First-principles data

Au2SiS3 (Cmc21) | PBEsol+U | effective mass of electrons 0.40 m_0
CrW2 (C2/m), cell parameters taken from VW2 | DFT (PBEsol) | mean density of states in a window of roughly ±0.2 eV centred on E_F 0.600 states/eV per atom
NbCoPd (Imm2) | PET-OMat-S (machine-learned potential) (remark: doubtful) | heat of formation -0.17 eV atom⁻¹
rutile SnO2 (P4_2/mnm), (100) plane strained biaxially by +0.75% | DFT (r2SCAN) (remark: without LO-TO splitting) | ω_max(Γ) 758 cm-1 [lab value: unstrained SnO2 (rutile, P42/mnm): highest zone-centre phonon = 779.2 cm⁻¹ (powder, Raman)]
Ga3PAsSb (C2221) | hybrid DFT (HSE06) | effective mass of electrons 0.08 m_0
Y2S2Te (P-3m1) | DFT (LDA) | computed smallest direct gap 1.749 eV
Au3PtGa4 (P4/mmm) | DFT (r2SCAN) (remark: doubtful) | lattice parameter c 11.27 Å
pyrochlore Lu2Ti2O7, at 1.5 GPa | DFT (r2SCAN) (remark: without LO-TO splitting) | ω_max(Γ) 809 cm-1
Zr2RuZn (P4/mmm) | PET-MAD-S 1.6 (machine-learned potential) | Hill-averaged shear modulus G_H 30.24 GPa | Young's modulus (Voigt–Reuss–Hill average) 83.56 GPa | C11 165.3 GPa | C12 89.00 GPa | C13 103.9 GPa | C33 135.7 GPa
Li2Ga2SSe3 (C2) | DFT (r2SCAN) | computed bandgap 2.89 eV
Ga2InSb2 (P-3m1) | DFT (r2SCAN) | ρ_0λ along c 20.57 10⁻¹⁶ Ω m²
AuCu3In2 (Amm2) | DFT (r2SCAN) | volume 15.9 Å^3/atom
Sn2Bi2Te4S (Cm) | DFT (r2SCAN) | highest zone-center phonon frequency of the computed cell 203.2 cm-1
HfIrCu4 (F-43m) | DFT (LDA) | heat of formation -0.30 eV atom⁻¹
YIn2AlN4 (Cmmm), cell parameters taken from ScIn2AlN4 | hybrid DFT (HSE06) | computed smallest direct gap 2.025 eV
InGa5NPBi4 (Pmm2), on the lattice of InGa5NPSb4 | SG4 | mean density of states in a window of roughly ±0.4 eV centred on E_F 0.129 states/eV per atom
RbK2Cu3As2 (R-3m) | MACE-MPA-0 (machine-learned potential) | Hill-averaged shear modulus G_H 11.20 GPa | Young's modulus (Voigt–Reuss–Hill average) 28.76 GPa | C11 36.86 GPa | C12 11.89 GPa | C13 15.71 GPa | C33 39.95 GPa
Ga2In3As3Sb2 (Imm2) | DFT (r2SCAN) | computed bandgap 0.00 eV
CsCl-type RhIn (Pm-3m), (001) plane strained biaxially by -2% | HSE03 | volume 16.4 Å^3/atom [lab value: unstrained RhIn (Pm-3m): volume = 16.32 Å³/atom (diffraction)]
Lu3CuO6 (P-1) | DFT (PBEsol) (remark: doubtful) | directionally averaged hole effective mass (harmonic mean) 1.244 m_0
Ca2Au (I4/mmm) | hybrid DFT (HSE06) (remark: doubtful: it includes the strain energy of another functional's geometry) | heat of formation -0.50 eV atom⁻¹
CaAgAl6 (P4/mmm) | PBEsol+D3(BJ) (remark: doubtful: it includes the strain energy of another functional's geometry) | heat of formation -0.10 eV atom⁻¹
MgPtPdGa (Pmmm) | DFT (PBEsol) (remark: without LO-TO splitting) | ω_max(Γ) 301 cm-1
Cu2FeI4 (I-42m) | HSE03 | maximum local spin moment 3.639 μ_B
RbNa2BN2 (I4/mmm) | PBEsol+D3(BJ) | directionally averaged hole effective mass (harmonic mean) 2.198 m_0 | Hill-averaged shear modulus G_H 19.36 GPa | Young's modulus (Voigt–Reuss–Hill average) 51.77 GPa | C11 94.71 GPa | C12 26.24 GPa
AgF2 (P2_1/c), (001) plane strained biaxially by -0.5% | DFT (PBEsol) | largest Ag–ligand distance in the first coordination shell 2.088 Å | (001) out-of-plane strain 0.941 %
SiC (P3m1) | r²SCAN+D3(BJ)-ATM | volume 10.3 Å^3/atom [lab value: SiC (R3m): volume = 10.35 Å³/atom (diffraction)]
lithium niobate-type ZnGeO3 | GW (G0W0@r²SCAN) | computed bandgap 4.08 eV
Y4HfRu (P4/mmm) | PET-MAD-S 1.6 (machine-learned potential) | incompressibility 52 GPa
Pd2B (Pnnm), +1% [001] uniaxial strain | DFT (LDA) | computed bandgap 0.00 eV
Ba2SrCu3O6 (C2/m), +1.6% biaxial strain in the (100) plane | r²SCAN+SOC (remark: doubtful: the average over energy may be far from the value at the Fermi level itself, and can even change the other way) | mean density of states in a window of roughly ±0.4 eV centred on E_F 0.212 states/eV per atom
Zr2PdCu2 (I4/mmm) | DFT (PBEsol) | heat of formation -0.30 eV atom⁻¹